Simulation summary

Compound, Space group, experimental value, Method, Theoretical widest gap in the density of states around E_F [eV], Theoretical HOMO-LUMO energy gap ΔE_HL [eV]
tetragonal In2Ga3N5, I-4m2, "In2Ga3N5 (alloy, P63mc): band gap 2.05 eV (film, optical transmission)", HSE06, 1.610, 1.610